Calculated properties

DFT (r2SCAN) gives silicon nitride imide (Si2N3H) (Cmc21) a modulus of elasticity in shear of 102 GPa and a tensile modulus of 236 GPa.

DFT (r2SCAN) gives perovskite NaWO3 a modulus of elasticity in shear of 114 GPa and a tensile modulus of 294 GPa.

DFT (r2SCAN) predicts that ZnAl2O4 spinel (Fd-3m) has a modulus of elasticity in shear of 110 GPa and a tensile modulus of 282 GPa. Measurements on it find a shear modulus of 95.1 GPa (gahnite, Voigt-Reuss-Hill average, Brillouin scattering) and a Young's modulus of 282 GPa (polycrystal).

DFT (r2SCAN) predicts that NaBa3SbO6 (R-3c) has a modulus of elasticity in shear of 44 GPa and a tensile modulus of 113 GPa.

DFT (r2SCAN) gives TaIrBe intermetallic (Pnma) a modulus of elasticity in shear of 112 GPa and a tensile modulus of 293 GPa.

r2SCAN+rVV10 predicts that Li2MgCl4 (Imma) has a modulus of elasticity in shear of 15 GPa and a tensile modulus of 39 GPa.

DFT (r2SCAN) predicts that Co3SnB (cobalt tin boride) (Pm-3m) has a modulus of elasticity in shear of 97 GPa and a tensile modulus of 248 GPa.

DFT (r2SCAN) gives Ti2N (P4/nmm) a modulus of elasticity in shear of 118 GPa and a tensile modulus of 296 GPa.